Relaxed structures from a DFT study of interstitial Cr in MoS2 (P63/mmc)

They can include metastable forms and reference structures, such as a clean host or a free molecule. Learned potentials proposed many of the starting structures, and made any amorphous part.

A periodic cell (CrMo18S36, charge -4), relaxed in HSE06 with forces of up to 0.10 eV/Å left:
55
Lattice="9.5196 0 0 4.7598 8.2442 0 0 0 12.4361" pbc="T T T"
Cr 3.24 1.831 0.429
S 4.905 0.816 1.641
S 6.33 3.687 1.627
S 3.172 3.814 1.601
S 7.894 6.382 1.636
S 1.535 0.89 1.679
S 7.925 0.914 1.665
S 9.499 3.666 1.668
S 4.759 6.422 1.659
S 11.1 6.401 1.67
Mo 9.457 1.844 3.212
Mo 3.279 1.9 3.173
Mo 6.369 1.915 3.203
Mo 4.772 4.6 3.196
Mo 7.89 4.579 3.19
Mo 11.079 4.589 3.2
Mo 9.451 7.2 3.208
Mo 6.343 7.266 3.209
Mo 12.692 7.308 3.188
S 1.644 0.949 4.671
S 4.789 0.869 4.704
S 7.915 0.901 4.738
S 3.169 3.688 4.727
S 9.501 3.675 4.724
S 4.749 6.415 4.738
S 11.109 6.4 4.725
S 6.334 3.692 4.76
S 7.897 6.375 4.757
S 6.349 1.846 7.732
S 9.514 1.842 7.727
S 3.171 1.865 7.743
S 4.807 4.611 7.704
S 7.936 4.574 7.731
S 11.064 4.609 7.71
S 6.349 7.276 7.685
S 9.51 7.271 7.687
S 12.692 7.33 7.743
Mo 1.558 0.812 9.22
Mo 4.79 0.808 9.216
Mo 3.187 3.827 9.221
Mo 7.935 0.916 9.262
Mo 6.358 3.704 9.266
Mo 9.518 3.694 9.266
Mo 4.784 6.41 9.263
Mo 7.931 6.396 9.261
Mo 11.084 6.41 9.261
S 3.167 1.867 10.624
S 6.32 1.824 10.771
S 9.539 1.822 10.779
S 4.778 4.596 10.805
S 7.936 4.578 10.808
S 11.093 4.599 10.799
S 6.354 7.308 10.818
S 9.508 7.305 10.812
S 12.69 7.329 10.789

A periodic cell (CrMo18S36, charge -4), relaxed in DD-RSH-CAM with forces of up to 0.19 eV/Å left:
55
Lattice="9.5196 0 0 4.7598 8.2442 0 0 0 12.4361" pbc="T T T"
Cr 3.198 1.856 0.402
S 4.899 0.849 1.637
S 6.364 3.647 1.634
S 9.477 3.646 1.635
S 1.5 0.883 1.685
S 7.93 0.927 1.664
S 3.159 3.808 1.701
S 4.758 6.41 1.683
S 7.925 6.398 1.676
S 11.113 6.418 1.677
Mo 3.225 1.813 3.182
Mo 6.385 1.856 3.218
Mo 9.459 1.865 3.222
Mo 7.921 4.546 3.199
Mo 4.862 4.561 3.216
Mo 10.958 4.584 3.218
Mo 6.341 7.299 3.217
Mo 9.518 7.295 3.208
Mo 12.689 7.36 3.201
S 1.602 0.939 4.705
S 4.78 0.908 4.734
S 3.152 3.687 4.691
S 4.751 6.412 4.738
S 7.926 6.394 4.73
S 11.112 6.424 4.734
S 7.927 0.915 4.765
S 6.374 3.653 4.778
S 9.472 3.651 4.78
S 6.361 1.843 7.718
S 9.51 1.844 7.715
S 3.171 1.864 7.718
S 4.813 4.605 7.691
S 7.936 4.577 7.727
S 11.057 4.612 7.695
S 6.348 7.269 7.673
S 9.511 7.276 7.679
S 12.69 7.324 7.735
Mo 1.557 0.811 9.201
Mo 4.801 0.823 9.199
Mo 3.179 3.826 9.201
Mo 7.936 0.913 9.254
Mo 6.363 3.687 9.257
Mo 9.52 3.693 9.258
Mo 4.785 6.409 9.253
Mo 7.933 6.401 9.254
Mo 11.08 6.412 9.251
S 3.165 1.871 10.586
S 6.327 1.819 10.767
S 9.544 1.821 10.771
S 4.776 4.587 10.793
S 7.935 4.58 10.796
S 11.094 4.597 10.792
S 6.351 7.312 10.807
S 9.508 7.317 10.798
S 12.689 7.323 10.779
